C6H9N7O3 (P-1): calculated and measured properties

Volume
- calculated, r2SCAN+rVV10: 8.96 Å³/atom
- experiment: 9.78 Å³/atom (295 K, diffraction)